tetragonal BaMoO4 / LAK / polycrystalline shear modulus G: 26.9 GPa / isotropic Young's modulus: 71.2 GPa / polycrystalline Poisson's ratio ν: 0.325 / single-crystal elastic constant C11: 102 GPa / single-crystal elastic constant C12: 60.3 GPa / single-crystal elastic constant C13: 49.3 GPa
trigonal Mg3Bi2 / revPBE / polycrystalline shear modulus G: 13.4 GPa / isotropic Young's modulus: 35.7 GPa / polycrystalline Poisson's ratio ν: 0.328 / single-crystal elastic constant C11: 57.0 GPa / single-crystal elastic constant C12: 29.8 GPa / single-crystal elastic constant C13: 18.6 GPa; vs expt.: shear modulus 13.4 GPa (resonant ultrasound spectroscopy), Young's modulus 36 GPa (by resonant ultrasound spectroscopy)
half-Heusler HfCoSb [F-43m] / LAK / polycrystalline shear modulus G: 89.0 GPa / isotropic Young's modulus: 220 GPa / polycrystalline Poisson's ratio ν: 0.236 / single-crystal elastic constant C11: 286 GPa / single-crystal elastic constant C12: 65.4 GPa / single-crystal elastic constant C13: 65.4 GPa; vs expt.: Young's modulus 192 GPa (half-Heusler, polycrystal, PEM)
LuNi2B2C [I4/mmm] / PBEsol / polycrystalline shear modulus G: 79.5 GPa / isotropic Young's modulus: 212 GPa / polycrystalline Poisson's ratio ν: 0.330 / single-crystal elastic constant C11: 299 GPa / single-crystal elastic constant C12: 177 GPa / single-crystal elastic constant C13: 147 GPa; vs expt.: C11 293.9 GPa (77 K, ultrasonic phase method), C12 163.4 GPa (77 K, ultrasonic phase method)
LiIn [Fd-3m] / MS2 / polycrystalline shear modulus G: 13.5 GPa / isotropic Young's modulus: 36.4 GPa / polycrystalline Poisson's ratio ν: 0.346 / single-crystal elastic constant C11: 43.8 GPa / single-crystal elastic constant C12: 37.2 GPa / single-crystal elastic constant C13: 37.2 GPa; vs expt.: C11 55.89 GPa (single crystal, 293 K, ultrasonic), C12 41.69 GPa (single crystal, 293 K, ultrasonic)
FeV2O4 [Fd-3m] / BEEF-vdW / polycrystalline shear modulus G: 35.0 GPa / isotropic Young's modulus: 98.3 GPa / polycrystalline Poisson's ratio ν: 0.406 / single-crystal elastic constant C11: 204 GPa / single-crystal elastic constant C12: 159 GPa / single-crystal elastic constant C13: 159 GPa
calcite-type CoCO3 / HSE06 / polycrystalline shear modulus G: 60.1 GPa / isotropic Young's modulus: 156 GPa / polycrystalline Poisson's ratio ν: 0.297 / single-crystal elastic constant C11: 258 GPa / single-crystal elastic constant C12: 108 GPa / single-crystal elastic constant C13: 77.3 GPa
CuMnO2 [C2/m] / r2SCAN0 / polycrystalline shear modulus G: 48.3 GPa / isotropic Young's modulus: 130 GPa / polycrystalline Poisson's ratio ν: 0.343 / single-crystal elastic constant C11: 143 GPa / single-crystal elastic constant C12: 60.7 GPa / single-crystal elastic constant C13: 85.6 GPa
perovskite NdScO3 / BEEF-vdW / polycrystalline shear modulus G: 81.2 GPa / isotropic Young's modulus: 207 GPa / polycrystalline Poisson's ratio ν: 0.276 / single-crystal elastic constant C11: 264 GPa / single-crystal elastic constant C12: 102 GPa / single-crystal elastic constant C13: 111 GPa
scheelite-type BaWO4 [I41/a] / PBE / polycrystalline shear modulus G: 23.5 GPa / isotropic Young's modulus: 61.8 GPa / polycrystalline Poisson's ratio ν: 0.313 / single-crystal elastic constant C11: 87.9 GPa / single-crystal elastic constant C12: 46.6 GPa / single-crystal elastic constant C13: 38.5 GPa
Co2SiO4 [Pnma] / r2SCAN / polycrystalline shear modulus G: 62.9 GPa / isotropic Young's modulus: 166 GPa / polycrystalline Poisson's ratio ν: 0.318 / single-crystal elastic constant C11: 198 GPa / single-crystal elastic constant C12: 104 GPa / single-crystal elastic constant C13: 109 GPa; vs expt.: shear modulus 62 GPa (olivine, single crystal, 298 K, isotropic average), Poisson's ratio 0.317 (300 K, isotropic aggregate average, from elastic constants)
rock-salt SmTe [Fm-3m], 4f electrons in the valence / r2SCAN+U / polycrystalline shear modulus G: 24.0 GPa / isotropic Young's modulus: 58.8 GPa / polycrystalline Poisson's ratio ν: 0.227 / single-crystal elastic constant C11: 89.7 GPa / single-crystal elastic constant C12: 9.1 GPa / single-crystal elastic constant C13: 9.1 GPa